Simulation summary

formula & space group & system & functional & volume [Å³ per atom] & experiment \\
\hline
rhombohedral ReSbO$_{6}$ & #148 & - & r2SCAN & 12.2 & - \\
Hf4CoAg & F-43m & - & r2SCAN & 19.2 & - \\
monoclinic ZrTeS & #11 & - & r2SCAN+rVV10 & 28.1 & - \\
cubic Ba$_{2}$MgTeO$_{6}$ & #225 & - & r2SCAN & 13.4 & - \\
triclinic CoTi$_{7}$(CO$_{3}$)$_{16}$ & #2 & - & r2SCAN & 11.5 & - \\
Zn2AlO2N & Imm2 & - & HSE06 & 11.3 & - \\
tetragonal Cs$_{2}$CaH$_{4}$ & #139 & - & r2SCAN & 23.3 & - \\
orthorhombic Rb$_{2}$AgVSe$_{4}$ & #70 & - & r2SCAN+rVV10 & 30.2 & volume = 30.71 Å³/atom (diffraction) \\
orthorhombic CaCuAs$_{2}$ & #62 & - & r2SCAN & 19.9 & - \\
LuVO$_{3}$ perovskite & - & - & r2SCANh & 10.9 & - \\
tetragonal MnCdBi & #129 & - & r2SCAN & 23.8 & - \\
In3GaP4 & P-43m & - & r2SCAN+rVV10 & 24.0 & - \\
cubic Er$_{3}$Pd$_{8}$Sb$_{4}$ & #225 & - & r2SCAN & 18.8 & - \\
SrNb2O4 & Pbcm & - & r2SCAN & 13.4 & - \\
monoclinic Cr(BF$_{4}$)F & #15 & - & r2SCAN & 13.7 & - \\
TlF & Pm-3m & - & r2SCAN+rVV10 & 18.4 & TlF (Pma2): volume = 20.52 Å³/atom (diffraction) \\
hexagonal Hf$_{6}$NiSb$_{2}$ & #189 & - & r2SCAN & 20.5 & - \\
hexagonal ScAgSn & #189 & - & r2SCAN & 21.3 & volume = 20.94 Å³/atom (293 K, diffraction) \\
Ti5Sn4 & P63/mcm & - & r2SCAN & 19.0 & - \\
rhombohedral Sn$_{4}$GeTe$_{4}$Se & #160 & - & HSE06+D3 & 28.9 & - \\
trigonal Hg$_{4}$CdS$_{5}$ & #156 & - & r2SCAN+rVV10 & 25.5 & - \\
hexagonal Bi$_{2}$Ge$_{3}$O$_{9}$ & #176 & - & HSE06 & 15.4 & volume = 14.86 Å³/atom (diffraction) \\
orthorhombic Ta$_{24}$VW$_{7}$ & #69 & - & r2SCAN & 17.4 & - \\
monoclinic trimanganese bis(orthophosphate) & #14 & - & r2SCAN+rVV10 & 12.0 & volume = 12.00 Å³/atom (diffraction) \\
In7VSe20 & P1 & no spin & r2SCAN+rVV10 & 28.2 & - \\
orthorhombic HfRhGe$_{2}$ & #55 & - & r2SCAN & 16.2 & volume = 16.35 Å³/atom (diffraction) \\
HfZr3 & P6/mmm & - & r2SCAN & 22.8 & - \\
orthorhombic Dy$_{2}$Ru$_{2}$Be & #71 & - & r2SCAN & 17.9 & - \\
rhombohedral Mn$_{6}$Co$_{6}$Ga$_{3}$Ge & #166 & - & r2SCAN & 12.1 & - \\
tetragonal zinc titanium nitride & #122 & - & r2SCAN & 11.9 & - \\
triclinic Cd$_{8}$Zn$_{3}$ReTe$_{12}$ & #1 & - & r2SCAN+rVV10 & 32.6 & - \\
La6CoPb2 & Fm-3m & - & r2SCAN & 31.6 & - \\